Simulation summary

According to r²SCAN, PbO (P2₁2₁2₁) has a volume of 19.8 A^3/atom. In the lab, PbO (P4/nmm) shows a volume of 19.84 Å³/atom (diffraction).